Computed values

La4SnTe3 [Pm-3m, no. 221] by r²SCAN+rVV10 → cell volume per atom 34.2 Å^3/atom
V5Si4 [Pnma], (120) surface by r2SCAN meta-GGA → E_vac − E_F 4.42 eV
Pr2NiIr3 (01-12) [R-3m, no. 166], without spin polarization by r2SCAN meta-GGA → E_surf 1.66 J/m^2
UAl2Ge (111) [P4/mmm, no. 123] by r2SCAN meta-GGA → E_vac − E_F 3.86 eV
Y3CuSiS7 (10-11) [P63, no. 173] by r2SCAN meta-GGA → E_surf 0.72 J/m^2
KPdGa2Ge [C2221, no. 20] by r²SCAN+rVV10 → mass density 5.89 g/cm3, E_hull (compound itself excluded from the hull) 172 meV/atom, atomization energy per atom 3.37 eV atom⁻¹, N(E_F) 0.26 per eV per atom
alpha-strontium metasilicate by r²SCAN+rVV10 → mass density 3.69 g/cm3, E_hull (compound itself excluded from the hull) -45 meV/atom, atomization energy per atom 6.37 eV atom⁻¹; vs measured: density 3.65 g/cm³ (monoclinic)
AgZnGaS3 [Cm, no. 8] by r2SCAN meta-GGA → formation energy -0.73 eV atom⁻¹
LiYSiO4 [P21/c, no. 14] by r2SCAN meta-GGA → net magnetization 0.00 μ_B/atom
CaAl2O4 (monocalcium aluminate) [P21, no. 4], (10-1) slab by r2SCAN meta-GGA → E_surf 1.17 J/m^2
LaYSe3 [Cmcm] by HSE06 hybrid DFT → theoretical bandgap 1.21 eV
AgAsO3 [R-3, no. 148] by derived from a search for surface states (r²SCAN) (remark: may differ on a face or cut of like energy) → surface-to-bulk band gap ratio (semilocal DFT) 100 %
orthorhombic neodymium orthoferrite by r2SCAN meta-GGA (remark: without LO-TO splitting) → maximum zone-center phonon frequency (no LO-TO splitting) 636 cm-1; vs measured: highest zone-centre phonon 647.5 cm⁻¹ (single crystal, 300 K, polarized Raman)
ordered Sb2Te1.5Se1.5 [R3m, no. 160] by rev-vdW-DF2 → mass density 6.16 g/cm3, E_hull (compound itself excluded from the hull) 0 meV/atom
Rh2PtSn4 (10-14) [R-3m, no. 166] by r2SCAN meta-GGA → E_surf 1.00 J/m^2
Ti8C3N [R-3m, no. 166] by r2SCAN meta-GGA → net magnetization 0.00 μ_B/atom